Simulation summary

VS2 (vanadium disulfide) [P-3m1]; PBE+D3(BJ); volume: 15.9 Å³ per atom
Pt10HgPbSi2 [Pmmm]; DFT-PBEsol; volume: 16.0 Å³ per atom
MgCeRu2O6 [R32], 2 GPa; DFT-r2SCAN; magnetic moment: 0.20 μB per atom
ordered In0.25Ga0.5Al0.25P [Pm], uniaxially strained by +1% along [001]; MACE-MPA-0 (machine-learned potential); volume: 22.4 Å³ per atom
VTiO3 [Pm-3m], 4 GPa; DFT-PBEsol; lowest optical phonon at the zone centre (negative if imaginary): -200.3 cm⁻¹
AgNO3 (silver(I) nitrate) [R3c], uniaxially strained by +2% along [0001]; revTPSS; calculated smallest direct gap: 1.702 eV
KMgLaMoO6 [F-43m]; DFT-PBE; density: 5.220 g/cm³; mean distance to the nearest neighbour: 2.112 Å; lattice constant a: 7.946 Å; mean distance from the Mo site to its 6 nearest neighbours: 1.922 Å
ordered In0.75Ga0.25P [Pmm2], -1.5% equibiaxial strain in (001); DFT-PBEsol; calculated band gap: 0.75 eV; vs measured: In0.75Ga0.25P (P63mc): band gap = 1.6 eV (nanostructure, 10 K, photoluminescence assigned to band-to-band emission)
ordered AlAs0.75P0.25 [P-43m]; DFT-PBE; electron effective mass: 0.31 electron masses
AlB2-type WB2 [P6/mmm]; DFT-PBEsol; elastic Debye temperature: 573.0 K
ordered Si0.5Ge0.375Sn0.125 [Pm], -1% equibiaxial strain in (001); GFN1-xTB (tight binding); volume: 23.6 Å³ per atom
Hf3Ta3BC5 [Cm]; DFT-r2SCAN; density of states within about 0.4 eV of the Fermi level: 0.244 states/eV per atom
Li6F5Br [P2/m]; rev-vdW-DF2 (remark: doubtful); hole mass (harmonic mean over directions): 0.577 m_e
W2MoSi6 [Fmmm]; DFT-PBE (remark: doubtful); density of states within about 0.2 eV of the Fermi level: 0.085 states/eV per atom
Pt4GeSi3 [R3m]; SCAN; density of states within about 0.2 eV of the Fermi level: 0.228 states/eV per atom
MgCdZn4O6 [P3m1]; MACE-MPA-0 (machine-learned potential); lowest optical phonon at the zone centre (negative if imaginary): 39.13 cm⁻¹
ordered YSc0.5In0.5N2 [Cmme]; DFT-r2SCAN; energy relative to the I-4m2 order: -2.348 meV/atom
Mg3SbBi [P3m1], -1.6% equibiaxial strain in (0001); MACE-MPA-0 (machine-learned potential); volume: 27.4 Å³ per atom
PbMn2GeO6 [P4mm]; DFT-r2SCAN; magnetic moment: 0.60 μB per atom
ordered In0.5Al0.5N [Pmn21], 6 GPa; MACE-MPA-0 (machine-learned potential); lowest optical phonon at the zone centre (negative if imaginary): 98.70 cm⁻¹
Nb2SnMoS8, 2D sheet; GFN1-xTB (tight binding); density of states within about 0.2 eV of the Fermi level: 0.613 states/eV per atom
MgLu2TiO6 [P4/mmm]; SevenNet-l3i5 (machine-learned potential); formation energy: -2.88 eV per atom
beta-Si3N4 [P63/m]; HSE06+D3(BJ); calculated band gap: 5.74 eV; vs measured: Si3N4 (amorphous): band gap = 5.0 eV (stoichiometric)
ordered ZnS0.5Te0.5 [P-4m2], -0.75% equibiaxial strain in (110); Stillinger-Weber (force field); energy relative to the unstrained cell: 0.864 meV/atom; mean in-plane stress, positive in tension: -0.781 GPa
Ge2Si3 [C2/m]; DFT-r2SCAN; density: 3.617 g/cm³; mean distance to the nearest neighbour: 2.371 Å; lattice constant a: 20.29 Å; lattice constant b: 3.909 Å; lattice constant c: 5.522 Å; β of the conventional cell: 105.8 °
ordered In0.5Ga0.25Al0.25P [Cm], -1% equibiaxial strain in (001); DFT-PBEsol (remark: doubtful); static dielectric constant: 12.7
Ba2Zr2N3F3 [P4mm], (001) biaxial strain, ε_∥ = -1.5%, ε_⊥ = 0; DFT-PBE; calculated band gap: 0.00 eV
Sr2BiNbO6 [P4/mmm]; DFT-PBEsol; volume: 15.0 Å³ per atom
trigonal tellurium [P3121], uniaxially strained by +2.4% along [1-100]; DFT-PBE; energy relative to the unstrained cell: 0.955 meV/atom; uniaxial stress, positive in tension: 0.372 GPa
alpha-quartz silicon dioxide [P3121], uniaxially strained by -2% along [0001]; BKS (force field); energy relative to the unstrained cell: 1.700 meV/atom; uniaxial stress, positive in tension: -2.157 GPa
ordered Sn0.75Si1.25GeC [P3m1], 5 GPa; DFT-PBEsol; density of states within about 0.4 eV of the Fermi level: 0.214 states/eV per atom
Hf4In2BO [P-3m1]; PET-OMat-S (machine-learned potential) (remark: without LO-TO splitting); highest zone-center phonon: 559 cm⁻¹